Calculated properties

formula	space group	case	experiment	functional	result
TiW₂Ge₆	C222, no. 21	-	-	DFT-r2SCAN	formation energy -0.02 eV/atom
wurtsalt ZnZrN₂	-	-	-	BSE on r2SCAN	linear dichroism of the N K edge 2.00 Mb; depth of the N K edge's first peak under the conduction band by the Bethe-Salpeter equation 0.5 eV
GdIr2Si2	P4/nmm	(112) surface	-	r2SCAN+rVV10	surface energy 2.01 J/m2
Mg2ZrN2	P-3m1	-	-	optB86b-vdW	net magnetic moment 0.00 μB/atom
LiVSiO₄	Pnma, no. 62	-	-	r2SCAN+U	shear modulus 78 GPa; Young's modulus 197 GPa
(112̄)-oriented ScTi₅N₄ surface	C2/m, no. 12	-	-	DFT-r2SCAN	work function 3.25 eV
ZnIn2SnO6	R3	-	-	DFT-HSE06	computed least direct gap 3.04 eV
CdGa₂GeAs₄	I4̄2m, no. 121	-	-	Boltzmann equation in r2SCAN+rVV10	share of the lattice thermal conductivity that is tunnelling between modes at 300 K by the Boltzmann equation in r2SCAN 0.95 %; ratio of the best direction's lattice thermal conductivity to the worst's at 300 K by the Boltzmann equation in r2SCAN 1.08; lattice thermal conductivity in its worst direction at 300 K by the Boltzmann equation in r2SCAN 11.73 W/(m K); mean width of the phonons, as a share of their frequency, at 300 K by the Boltzmann equation in r2SCAN 0.84 %; mean lattice thermal conductivity in r2SCAN with dispersion forces at 300 K 12.33 W/(m K)
Zr3SiO8	I-42m	-	-	r2SCAN+rVV10	density 5.57 g/cm³; energy above competing phases 38 meV/atom; cohesive energy 7.40 eV/atom
MgSn(BO₃)₂	R3̄, no. 148	-	-	HSE06+D3	computed least direct gap 6.17 eV; density 4.61 g/cm³; energy above competing phases -18 meV/atom
SrAuIn₃	I4mm, no. 107	-	-	derived from Eliashberg theory (on r2SCAN's linear response, with PBEsol's spin-orbit correction)	thermodynamic critical field at 0 K 2 mT
β-Ag₂Se	-	-	volume 19.86 Å³/atom (290 K, diffraction)	r2SCAN+rVV10	volume 19.6 Å³/atom
C14 TaCr₂	-	-	TaCr2 (cubic, Fd-3m): formation enthalpy -27 kJ/mol (298 K)	DFT-r2SCAN	formation energy 0.07 eV/atom
zinc-blende GeSi	F4̄3m, no. 216	temperature: 100	-	DFT-r2SCAN	lattice thermal conductivity in its best direction at 100 K by the Boltzmann equation in r2SCAN 478.79 W/(m K); mean lattice thermal conductivity with one isotope of each element at 100 K by the Boltzmann equation in r2SCAN 1144.55 W/(m K); share of the heat-carrying phonons' scattering that is by four-phonon collisions at 100 K by the Boltzmann equation in r2SCAN 1.4 %; free path beyond which half of the heat is carried at 100 K by the Boltzmann equation in r2SCAN 11538.7 nm; lattice thermal conductivity along a at 100 K by the Boltzmann equation in r2SCAN 478.79 W/(m K); lattice thermal conductivity along b at 100 K by the Boltzmann equation in r2SCAN 478.79 W/(m K)
Ruddlesden-Popper Sr₄Fe₃O₁₀	-	-	-	r2SCAN+U	density 5.45 g/cm³; energy above competing phases -2 meV/atom; states at Fermi level 0.10 per eV per atom
(101̄)-oriented As₂OS₂ surface	P1̄, no. 2	-	-	r2SCAN+D4	surface energy 0.16 J/m2
Tb₂Mg₃Co₂	Cmmm, no. 65	-	-	Meep, on r2SCAN	wire-grid extinction ratio at 193 nm 4.4 dB; wire-grid transmittance at 193 nm 20 %
Mg₂HgCdS₄	I4̄2m, no. 121	-	-	r2SCAN+rVV10	lattice thermal conductivity in its best direction at 300 K by the Boltzmann equation in r2SCAN 4.19 W/(m K); rise in the lattice thermal conductivity in r2SCAN with dispersion forces at 300 K with one isotope of each element 1.57 %
Cs₂HgI₄	P2₁/m, no. 11	-	Cs2HgI4 (P21): volume 50.80 Å³/atom (diffraction)	r2SCAN+rVV10	volume 47.2 Å³/atom
wurtz-stannite Cu₂HgSiS₄	-	-	-	DFT-r2SCAN	lattice thermal conductivity along a at 300 K by the Boltzmann equation in r2SCAN 1.72 W/(m K); lattice thermal conductivity along b at 300 K by the Boltzmann equation in r2SCAN 1.18 W/(m K); lattice thermal conductivity along c at 300 K by the Boltzmann equation in r2SCAN 1.51 W/(m K); free path beyond which half of the heat is carried at 300 K by the Boltzmann equation in r2SCAN 111.2 nm; mean lattice thermal conductivity with one isotope of each element at 300 K by the Boltzmann equation in r2SCAN 1.48 W/(m K); share of the heat-carrying phonons' scattering that is by four-phonon collisions at 300 K by the Boltzmann equation in r2SCAN 24.7 %
Y3MgAl	Cmcm	-	-	DFT-r2SCAN	largest atomic moment 0.30 μB; magnetisation 0.00 T; size of the spin polarisation at Fermi level 0.00 %; lead of parallel spins over the best other order -18 meV per magnetic atom
TaNbCo	Fmmm, no. 69	-	-	Eliashberg theory (on r2SCAN's linear response, with PBEsol's spin-orbit correction)	product of λ and the phonons' mean square energy in r2SCAN, with any correction for spin-orbit coupling 221 meV²; logarithmic mean energy of the phonons that couple in r2SCAN, with any correction for spin-orbit coupling 16.6 meV
(112)-oriented scheelite-type ZrSiO₄ surface	-	-	-	r2SCAN+rVV10	surface energy 1.70 J/m2
MgNb₂O₆	Pbcn, no. 60	-	-	AMSET without the carriers' screening of phonons (r2SCAN's bands fitted to HSE06's, with spin-orbit coupling)	share of polar phonons in the pure crystal's scattering of electrons at 900 K 98 %; ratio of the best axis's peak power factor with electrons at 900 K by AMSET to the worst axis's at that doping 15.2; peak power factor with electrons at 900 K by AMSET along the best axis 1.3 μW/(cm K²); conductivity with 10¹⁹ electrons per cm³ at 900 K by AMSET 0.00 S/cm; mobility with 10¹⁹ electrons per cm³ at 900 K by AMSET 0.0 cm²/(V s)